First-principles data

Q: What does HSE give for GaAlBSb3 [Imm2]?
A: The theoretical smallest direct gap is 0.620 eV.

Q: What does evGW@r2SCAN give for KIrS2 [R3m] (+3% uniaxial strain along [0001])?
A: The theoretical smallest direct gap is 2.389 eV.

Q: What does evGW0@r2SCAN give for CuBS₂ [I4̄2d, tetragonal] ((110) biaxial strain, ε∥ = +3%, ε⊥ = 0)?
A: The theoretical smallest direct gap is 2.610 eV.
In the lab, unstrained CuBS2 (I-42d) shows a band gap of 3.61 eV (powder, UV-Vis diffuse reflectance).

Task: estimate the HSE result for 15R-ZnS [R3m] (+4.5% biaxial strain in the (0001) plane, other dimensions held) (remark: doubtful: a label or description may not fit the structure that was computed).
Answer: theoretical smallest direct gap 2.956 eV
Measurements on unstrained ZnS (β, F-43m) find a band gap of 3.6 eV (0 K).

Task: estimate the HSE result for Zn₃STe₂ [C222, orthorhombic].
Answer: theoretical smallest direct gap 1.230 eV

Task: estimate the GW (G₀W₀@PBEsol) result for Zn₄PbTe₂Se₃ [Cm, monoclinic] (cell parameters taken from PbCd₄Te₂Se₃).
Answer: theoretical smallest direct gap 1.989 eV

Q: What does GW (G₀W₀@r2SCAN) give for Al₃InP₂Sb₂ [Cm, monoclinic] (biaxial ε∥ = -2%, (001) plane)?
A: The theoretical smallest direct gap is 1.801 eV.

Task: estimate the HISS result for LaLuNb2O8 [Cm] (-1% biaxial strain in the (001) plane).
Answer: theoretical smallest direct gap 5.343 eV

Task: estimate the HISS result for Zn2HgSTe2 [Imm2].
Answer: theoretical smallest direct gap 1.465 eV and hole mass (harmonic mean over directions) 0.251 m_e

Task: estimate the LDA result for Mn₂GeS₄ [I4̄2m, tetragonal] (cell parameters taken from Mn₂GeSe₄).
Answer: theoretical smallest direct gap 1.537 eV

Q: What does HSE give for PbRb₂GeBr₆ [R3̄, rhombohedral] (at 3 GPa)?
A: The theoretical smallest direct gap is 1.747 eV.

Task: estimate the PBEsol+D3(BJ) result for Li2AgSbS4 [I-42m] (on the lattice of Li2AgAsS4).
Answer: theoretical smallest direct gap 1.562 eV